First-principles data

| compound | symmetry | system | functional | remark | bulk modulus [GPa] | experiment |
|---|---|---|---|---|---|---|
| Ni$_3$Sr$_2$O$_5$ | Cmmm, orthorhombic | - | PET-OMat-S (machine-learned potential) | - | 87 | - |
| Na$_2$SiN$_2$ | C2/m, monoclinic | - | PET-OMat-S+D3(BJ) (machine-learned potential) | - | 44 | - |
| rhodium aluminide | P2$_1$3, cubic | on the lattice of PdAl | PET-OMAD-S (machine-learned potential) | - | 147 | - |
| BeHg3STe3 | R3m | - | SevenNet-0 (machine-learned potential) | - | 41 | - |
| Ir$_6$AgPt | P4/mmm, tetragonal | - | DFT-HSE06 | - | 325 | - |
| Pt3ZrO | Pm-3m | - | MACE-MPA-0 (machine-learned potential) | - | 233 | - |
| CoMn$_2$Cr | Fm$\bar{3}$m, cubic | - | DFT-r2SCAN | doubtful: the run may have ended in a false, metastable or unconverged electronic or spin state | 154 | - |
| Cu$_4$Ru$_5$Nb$_3$ | Pmmm, orthorhombic | - | DFT-r2SCAN | - | 235 | - |
| mercuric fluoride | Pnma, orthorhombic | - | DFT-PBEsol | - | 70 | HgF2 (Fm-3m): bulk modulus = 94.4 GPa (powder, high-pressure X-ray diffraction) |
| zinc tungstate | P2/c, monoclinic | - | PET-OMAD-S (machine-learned potential) | - | 153 | bulk modulus = 145 GPa (wolframite) |
| Ti2Rh2CoCuAl2 | P-4m2 | - | DFT-PBEsol | - | 189 | - |
| Ti$_2$SbBi | R$\bar{3}$m, rhombohedral | - | DFT-PBEsol | - | 90 | - |
| PbZn$_2$Se$_4$ | I$\bar{4}$2m, tetragonal | - | DFT-PBEsol | doubtful: differences from other cells or methods may come from unequal k-meshes, smearings or other settings | 31 | - |
| Ga$_2$Co$_2$Ir$_2$FeMn | P$\bar{4}$m2, tetragonal | - | PET-OMat-S (machine-learned potential) | - | 189 | - |
| Zn$_3$Pd$_4$Mg | P4/mmm, tetragonal | - | MACE-MPA-0 (machine-learned potential) | - | 114 | - |
| La$_3$S$_4$ | R$\bar{3}$m, rhombohedral | - | r2SCAN+rVV10 | - | 36 | La3S4 (I-43d): bulk modulus = 74 GPa |
| HfScP$_2$ | R$\bar{3}$m, rhombohedral | - | MACE-MPA-0 (machine-learned potential) | - | 113 | - |
| Zn$_2$SnF$_6$ | P$\bar{6}$2m, hexagonal | - | SevenNet-0 (machine-learned potential) | - | 67 | - |
| Ti7P3 | P63mc | - | PET-OMat-S (machine-learned potential) | - | 139 | - |
| Sr2CaI6 | C2/m | - | PET-OMat-S+D3(BJ) (machine-learned potential) | - | 13 | - |
| Ta7Ir | Im-3m | - | DFT-r2SCAN | - | 225 | - |
| FeGa$_2$BiO$_6$ | R3, rhombohedral | - | DFT-r2SCAN | not the ground state | 173 | - |
| Cu$_2$GeS$_2$Te | Imm2, orthorhombic | - | SG4 | - | 76 | - |
| Zn$_2$Ge$_3$O$_8$ | C2/m, monoclinic | - | DFT-PBEsol | - | 161 | - |